DFT (PBEsol) predicts that HfTa3C2N2 (space group No. 156) (-2.4% uniaxial strain along [0001]) has a density of states within about 0.2 eV of the Fermi energy of 0.405 states/eV per atom. DFT-LDA gives corundum-type thallium(III) oxide a formation energy per atom of -0.85 eV per atom. In the lab, Tl2O3 (Ia-3) shows a formation enthalpy of -390.6 kJ/mol, or -0.8097 eV/atom (298 K). DFT (PBEsol) gives ScNi3 (space group Pm-3m) (on the lattice of ScPt3) a total magnetic moment per atom of 0.13 μ_B/atom. DFT (PBEsol) gives rhombohedral aluminum fluoride a density of 3.116 g/cm³, a nearest-neighbor distance averaged over all atoms of 1.810 Å, a lattice parameter along the a axis of 4.976 Å, a c-axis length of 12.52 Å and a mean distance d_avg of the 6 nearest atoms from the Al site of 1.810 Å. In the lab, it shows a density of 3.18 g/cm³ and a = 4.93 Å. SevenNet-0 (machine-learned potential) gives D022 niobium trialuminide (space group No. 139) a lowest zone-center optical phonon frequency (negative if imaginary) of 122.8 1/cm. PBE+D3 predicts that ordered Ge0.5Si0.5O2 (space group No. 5) (-1.5% uniaxial strain along [001]) has a computed energy band gap of 4.13 eV. Tersoff (force field) predicts that GeSi5 (space group No. 10) (at 3 GPa) has a cell volume per atom of 19.8 Å³ per atom. MACE-MPA-0 (machine-learned potential) gives AgAl (space group No. 227) a lowest zone-center optical phonon frequency (negative if imaginary) of 108.6 1/cm. CHGNet 0.3.0 (machine-learned potential) predicts that CuIn2SnO6 (space group No. 187) (+1% biaxial strain in the (0001) plane) has a cell volume per atom of 13.2 Å³ per atom. r2SCAN meta-GGA predicts that hexagonal cadmium sulfide has a computed smallest valence-to-conduction band gap at the same k-point of 1.614 eV. In experiments on it, the band gap is 2.45 eV (wurtzite, direct). DFT (PBE) gives Si2GeSn (space group P-4m2) (-1.5% biaxial strain in the (001) plane) a (001) out-of-plane strain of 1.149 %. DFT (PBEsol) predicts that manganese telluride (MnTe) (space group No. 225) (remark: without LO-TO splitting) has a top zone-centre optical mode of 151 1/cm. As measured, MnTe (F-43m) has a highest zone-centre phonon of 190 cm⁻¹ (film, 17 K, Raman scattering). DFT-LDA gives ordered Hf0.5Zr0.5O2 (space group No. 14) (+1.12% shear strain between [001] and [010]) a nearest-neighbor distance averaged over all atoms of 2.064 Å, a shortest Hf–neighbor distance in the first coordination shell of 2.057 Å and a largest Hf–ligand distance in the first coordination shell of 2.074 Å. PET-OMAD-S (machine-learned potential) gives Si4CGe3 (space group No. 38) (+3% uniaxial strain along [100], other dimensions held) a strain-induced change in total energy of 7.770 meV atom⁻¹ and a uniaxial normal stress (compression negative) of 4.471 GPa. r2SCAN meta-GGA gives NbVCSi (space group No. 160) a density of states within about 0.2 eV of the Fermi energy of 0.902 states/eV per atom and a mean magnitude of the group velocity on the Fermi surface of 3.526 10⁵ m/s. DFT (PBE) predicts that Ta2W2MoN5 (space group No. 156) (+0.8% biaxial strain in the (0001) plane) has a computed energy band gap of 0.00 eV. HSE06@PBE predicts that ordered AlTe0.5Se0.5 (space group No. 160) (on the lattice of Ga2TeSe) has a computed smallest valence-to-conduction band gap at the same k-point of 1.540 eV. DFT (PBE) predicts that Li2Ag2Sn2Sb3As (space group No. 42) has a cell volume per atom of 27.2 Å³ per atom. r2SCAN meta-GGA predicts that Co3Ni3Cd2C2 (space group No. 99) has a total magnetic moment per atom of 0.44 μ_B/atom. DFT (PBEsol) predicts that PbLaAlO4 (space group No. 107) has a B0 of 157 GPa. PET-OMAD-S (machine-learned potential) gives Ga5SbAs6 (space group No. 25) (remark: without LO-TO splitting) a top zone-centre optical mode of 265 1/cm. PET-OMat-S (machine-learned potential) gives Sn3Ge2Pb (space group No. 156) an elastic stiffness constant C44 of 16.50 GPa, a Poisson's ratio (Voigt–Reuss–Hill average) of 0.305, a longitudinal wave velocity of the polycrystalline aggregate of 3.150 km s⁻¹, a polycrystalline transverse sound velocity of 1.668 km s⁻¹ and a ΘD (elastic) of 172.0 K. r2SCAN meta-GGA gives YSc2N3 (space group No. 12) a formation energy per atom of -2.10 eV per atom. DFT (PBE) gives Na2TaNbO6 (space group No. 123) (-1% biaxial strain in the (001) plane) a lattice parameter along the a axis of 3.936 Å, a c-axis length of 7.977 Å, a density of 5.588 g/cm³, a nearest-neighbor distance averaged over all atoms of 2.135 Å, a shortest Ta–neighbor distance in the first coordination shell of 1.968 Å and a largest Ta–ligand distance in the first coordination shell of 2.001 Å. PW91 predicts that CeMoSi (space group No. 129) has a density of states within about 0.2 eV of the Fermi energy of 2.224 states/eV per atom. DFT (PBEsol) predicts that Ti3Co3Ge2Si (space group No. 174) (+1% biaxial strain in the (0001) plane) has a density of states within about 0.2 eV of the Fermi energy of 0.841 states/eV per atom, a strain-induced change in total energy of 2.265 meV atom⁻¹ and a mean in-plane stress σ∥ (positive = tensile) of 2.617 GPa. DFT (PBE) gives platinum silicide (PtSi) (space group No. 194) (remark: doubtful: it includes the strain energy of another functional's geometry) a formation energy per atom of -0.54 eV per atom. Experiment gives PtSi (Pnma) a formation enthalpy of -120 kJ/mol (298.15 K). DFT (PBEsol) predicts that LiNbO3-type lithium tantalate (+2.25% biaxial strain in the (0001) plane, other dimensions held) has a strain-induced change in total energy of 8.050 meV atom⁻¹ and a mean in-plane stress σ∥ (positive = tensile) of 5.606 GPa. HSE06 hybrid DFT predicts that LaLuF6 (space group No. 10) has a computed smallest valence-to-conduction band gap at the same k-point of 9.189 eV. HSEsol predicts that In2GaAlP4 (space group Cm) has a computed smallest valence-to-conduction band gap at the same k-point of 1.989 eV. PW91 gives Y3Sc2InN6 (space group P2/m) (-1.5% uniaxial strain along [100]) an electron band mass of 0.27 m₀. rev-vdW-DF2 gives SnReSe4 (space group No. 156) (at 0.5 GPa) a cell volume per atom of 23.2 Å³ per atom.